Computed values

compound & symmetry & system & functional & remark & result & lab value \\
\hline
ZrTiSi2O8 & P3 & - & LAK & - & volume 19.4 Å³/atom & - \\
nickel monosilicide(0 0 1) surface & Pmmn & 14.0 Å film & r²SCAN & - & work function 4.61 eV & NiSi (Pnma): work function = 4.84 eV (approximate value) \\
SbVC2 & R3m & sheet, 3 layers & LDA & doubtful: the gap is so narrow that the bands may be crossed or inverted & calculated smallest direct gap 0.870 eV & - \\
Cd5ZnSe6 & R3 & point defect In_Cd (site 2 of 3), 1 in 10 & AM05 & - & calculated widest gap near the Fermi level 0.507 eV; calculated gap between filled and empty levels 0.000 eV & - \\
InGa2AlAs4 & R3m & point defect Zn_Ga (site 1 of 4), 1 in 12 & r²SCAN & - & substitution energy 0.80 eV & - \\
BiSbSeTe2 & R3m & - & PET-OMat-S+D3(BJ) (machine-learned potential) & - & lowest optical phonon at the zone centre (negative if imaginary) 46.07 cm⁻¹ & - \\
Cr & Im-3m & (001) surface, 7.0 Å film & r²SCAN & doubtful & density of states within about 0.2 eV of the Fermi level 1.630 states/eV per atom & - \\
half-Heusler ZrPdSn & - & point defect P_Sn, 1 in 8 & PET-OMAD-S (machine-learned potential) & - & substitution energy 0.26 eV & - \\
α-cristobalite GeO2 & P41212 & - & rSCAN & - & calculated band gap 4.12 eV & GeO2 (rutile, P42/mnm): band gap = 4.68 eV (10 K, optical absorption) \\
Y2Sc6AlGaN10 & P1 & - & SevenNet-l3i5 (machine-learned potential) & - & shear modulus (Hill average) 106.9 GPa; Young's modulus (Hill average) 267.9 GPa; highest zone-centre vibration of the computed cell 640.3 cm⁻¹; energy of mixing from YSc3AlN5 and YSc3GaN5 in the Cm structure 0.240 meV/atom & - \\
LuSF & R-3m & Zr substituting for Lu (next to 6 S), 12.5% Zr & GGA-PBEsol & - & lattice constant a 3.853 Å; mean distance from the doped site to its 6 nearest neighbours 2.599 Å; change in volume per atom -1.809 % & - \\
lithium hydroxide & - & point defect Vac_Li× in a sheet, 24-atom cell & LDA & - & ionization potential 5.63 eV & - \\
NaPd2O3 & R-3m & - & SCAN & doubtful: the gap is so narrow that the bands may be inverted & hole mass (harmonic mean over directions) 1.080 m_e & - \\
HfNb2C3 & C2/m & (100) surface, 4.8 Å film & GGA-PBE & - & surface energy 3.33 J/m2 & - \\
β-silicon nitride & - & point defect Al_Si, 1 in 12 & GGA-PBEsol & - & substitution energy 1.53 eV & - \\
InTiF4 & P-43m & - & GGA-PBEsol & - & largest spin moment on one atom 0.863 μB & - \\
SnSi6C7 & R3m & - & MACE-MPA-0 (machine-learned potential) & - & shear modulus (Hill average) 137.2 GPa; Young's modulus (Hill average) 335.7 GPa; elastic constant C11 400.8 GPa; elastic constant C12 119.9 GPa; elastic constant C13 78.03 GPa; elastic constant C33 469.6 GPa & - \\
InGa2As3 & Pm & - & r²SCAN & - & lattice constant a 7.132 Å; lattice constant b 4.110 Å; lattice constant c 10.08 Å & - \\
α-tin selenide & Pnma & - & LDA & doubtful & calculated band gap 0.70 eV & band gap = 0.9 eV (Pnma, indirect) \\
S & Pm-3m & - & r2SCAN+D3(BJ) & - & density of states within about 0.2 eV of the Fermi level 0.423 states/eV per atom; mean Fermi velocity 15.58 10⁵ m/s & - \\
AlBN2 & - & (11-20) film, about 7 Å thick (on the ordered crystal's own axes), with In for the outermost Al & GGA-PBEsol & - & electron affinity 3.43 eV & - \\
MoAlB MAB phase & - & - & GGA-PBEsol & - & formation energy -0.49 eV/atom & formation enthalpy = -132 kJ/mol (layered orthorhombic MoAlB, ceramic, 298 K, thermal analysis and calorimetry with literature data for MoB and Al) \\
Sb2SSeI2 & Pmc21 & - & MACE-MPA-0+D3(BJ) (machine-learned potential) & - & bulk modulus 22 GPa & - \\
TiGeO4 & Cmmm & point defect Ge_Ti×, 24-atom cell & GGA-PBEsol & - & mean outward shift of the defect site's first shell of neighbours -0.032 Å; largest shift of a host atom 0.043 Å & - \\